First-principles data

When BeIn2SiN4 (#121) is calculated with r2SCAN, the heat of formation is -0.55 eV/atom.
When Sc4Te2Se3 (#12) is calculated with r2SCAN, the magnetic moment is 0.00 Bohr magnetons per atom.
We ran r2SCAN+rVV10 on the Ra3Sb4(1 0 0) surface (#43) and found that its γ_surf is 0.48 J/m2.
When CuC2H4SI (#2) is calculated with r2SCAN+rVV10, the bulk elastic modulus is 17 GPa.
Experiment gives CdS (P63mc) an electron affinity of 4.5 eV (n-type) and an ionisation energy of 7.26 eV (photoemission). When the (10-10) surface of wurtzite CdS (P63mc) is calculated with r2SCAN+rVV10, the CBM depth below vacuum (semi-local functional) is 4.68 eV and the E_vac − E_VBM (semilocal DFT) is 6.33 eV.
When Ba2ZnO3 (C2/c) (start: r²SCAN) is calculated with GW (G0W0 from r2SCAN), the calculated E_g is 4.89 eV.
We ran r2SCAN+rVV10 on CoAs2O6 (#162) and found that its bulk elastic modulus is 179 GPa.
We ran r2SCAN on Na2Ni2B12O21 (C2/c) and found that its maximum local magnetic moment is 1.67 μ_B, its magnetization is 0.00 T and its energy of the lowest non-ferromagnetic order relative to the ferromagnetic state is -3 meV per magnetic atom.
When Hf2Ga3Al (Cmmm) is calculated with r2SCAN, the heat of formation is -0.49 eV/atom.
We ran r2SCAN+D4 on Si8Te7S (#2) and found that its heat of formation is 0.23 eV/atom.
We ran r2SCAN+U on the Ba8Ca7HgMo8F56(0 1 0) surface (#1) (remark: may be polar) and found that its γ_surf is 0.55 J/m2.
When Li2CaGeSe4 (#121) is calculated with HSE06+D3, the calculated lowest direct bandgap is 2.03 eV, the calculated band gap with SOC is 2.02 eV, the volumetric mass density is 4.27 g/cm^3 and the energy above the convex hull of competing phases is 0 meV atom⁻¹.